Computed values

1. Pd2CuSn in No. 123: OFR2 E_f -0.35 eV/atom
2. PtSeO4 in No. 63: optPBE-vdW E_f -0.66 eV/atom
3. Au2Pb in No. 225: OFR2 E_f 0.20 eV/atom [lab value: Au2Pb (Fd-3m): formation enthalpy -9.3 kJ/mol (298 K, drop solution calorimetry in liquid lead)]
4. RuAgPtNiAl4 in No. 47: rMS-RPBEl (remark: doubtful: it includes the strain energy of another functional's geometry) E_f -0.67 eV/atom
5. Ir2Pt3Cu2 in No. 160: PBEsol E_f 0.05 eV/atom
6. U2SbN2 in No. 164: HSE06 E_f -1.44 eV/atom
7. OsCuO3 in R-3: PBEsol E_f -0.73 eV/atom
8. SrPdTe in No. 109: r2SCAN E_f -1.27 eV/atom
9. Zr6GaN in No. 148: MACE-MPA-0 (machine-learned potential) E_f -0.58 eV/atom
10. LaInCu2Te4 in No. 10: r2SCAN E_f -0.68 eV/atom
11. LiMgBN2 in No. 119: LDA E_f -1.23 eV/atom
12. Sc2In2P3F3 in No. 5: r2SCAN E_f -1.89 eV/atom
13. CsI3 in No. 166: PBEsol E_f -1.02 eV/atom [lab value: CsI3 (orthorhombic, Pnma): formation enthalpy -361 kJ/mol]
14. RbMg4PAs2 in No. 123: LDA E_f -0.67 eV/atom
15. Sc3BiSe2 in No. 71: PET-OMAD-S (machine-learned potential) E_f -1.35 eV/atom
16. HfTaS2Se2 in No. 164: r2SCAN+rVV10 E_f -1.39 eV/atom
17. Ni3PdPt4Ga4 in No. 8: SOGGA (remark: doubtful: it includes the strain energy of another functional's geometry) E_f -0.44 eV/atom
18. WSn2PtTe8 in No. 156: HSE06 (remark: doubtful: it includes the strain energy of another functional's geometry) E_f -0.06 eV/atom
19. BaAu2Pb2 in P21/m: LDA (remark: doubtful: it includes the strain energy of another functional's geometry) E_f -0.50 eV/atom
20. Hf3AlC in No. 63: r2SCAN-L (remark: doubtful: it includes the strain energy of another functional's geometry) E_f -0.68 eV/atom
21. Y5S6 in No. 12: LDA (remark: doubtful: it includes the strain energy of another functional's geometry) E_f -2.29 eV/atom
22. LaAl2Si2 in No. 164: PBEsol E_f -0.42 eV/atom
23. Cd3HfSe2Br6 in No. 14: PET-OMat-S (machine-learned potential) E_f -1.07 eV/atom
24. SrNiSi2 in Cmcm: SevenNet-l3i5 (machine-learned potential) E_f -0.51 eV/atom